Simulation summary

[GFN1-xTB (tight binding)] rhombohedral Ga₄Al₃P₇ (R3m): mean atomic volume = 22.0 A^3/atom
[DFT-PBEsol] rhombohedral In₂Ga₂Al₃As₇ (R3m): mean atomic volume = 24.3 A^3/atom
[PET-MAD-S 1.6 (machine-learned potential)] cristobalite-type PNO (I2₁2₁2₁), -2% biaxial strain in the (010) plane: mean atomic volume = 12.0 A^3/atom
[HISS] monoclinic ordered AgSe₀.₅S₀.₅ (Cm) (remark: doubtful: it relaxed to a cell whose proportions differ from the given one's by over 8%): mean atomic volume = 21.9 A^3/atom
[MACE-MPA-0+D3(BJ) (machine-learned potential)] RbK2LaBr6 (R3), -0.5% biaxial strain in the (0001) plane: mean atomic volume = 40.7 A^3/atom
[hybrid DFT (HSE06)] HfZr2C3 (P3m1): mean atomic volume = 16.2 A^3/atom
[DFT (LDA)] Al2In2N2PAs (Pmm2): mean atomic volume = 17.3 A^3/atom
[r²SCAN+D3(BJ)-ATM] cubic Hf₂IrRh (Fm-3m): mean atomic volume = 17.2 A^3/atom
[EAM (force field)] TaCu2Al (Fm-3m): mean atomic volume = 14.3 A^3/atom
[SevenNet-l3i5 (machine-learned potential)] orthorhombic Ta₂O₅ (Cmmm), +1.6% biaxial strain in the (010) plane: mean atomic volume = 14.5 A^3/atom [experimental value: unstrained Ta2O5 (Pmmm): volume = 12.73 Å³/atom (diffraction)]
[SevenNet-l3i5 (machine-learned potential)] orthorhombic VWTi₂Si₄ (Pmm2): mean atomic volume = 14.6 A^3/atom
[SOGGA] LiSrBi (P4/nmm): mean atomic volume = 28.3 A^3/atom
[PET-OMAD-S (machine-learned potential)] monoclinic In₃Al₂As₂NP₂ (Cm): mean atomic volume = 21.7 A^3/atom
[MACE-MPA-0 (machine-learned potential)] orthorhombic Sc₂SnO₅ (Cmc2₁): mean atomic volume = 12.2 A^3/atom
[DFT (r2SCAN)] Mg2LaZn2 (I4/mmm), -1% biaxial strain in the (110) plane: mean atomic volume = 22.7 A^3/atom
[BLYP] trigonal Mo₃IrCuAl₃ (P3m1): mean atomic volume = 16.6 A^3/atom
[DFT-PBEsol] trigonal InGaAl₂N₄ (P3m1): mean atomic volume = 11.9 A^3/atom
[DFT (r2SCAN)] tetragonal HfTa₃Cr₈ (P-4m2): mean atomic volume = 13.9 A^3/atom
[vdW-DF2] tetragonal MgCdPbZnSe₄ (I-4), +1% uniaxial strain along [110]: mean atomic volume = 31.7 A^3/atom
[SG4] orthorhombic CaZnSi (Cmcm): mean atomic volume = 20.4 A^3/atom
[hybrid DFT (HSE06)] orthorhombic BaSrInGaAl₂ (Imm2): mean atomic volume = 28.5 A^3/atom
[DFT-PBEsol] rhombohedral Ni₃In₂Se₂ (R-3m): mean atomic volume = 16.6 A^3/atom
[hybrid DFT (HSE06)] pyrite-type GeN₂ (Pa-3): mean atomic volume = 8.4 A^3/atom
[DFT-PBEsol] monoclinic La₄N₂O₃ (C2/m): mean atomic volume = 18.8 A^3/atom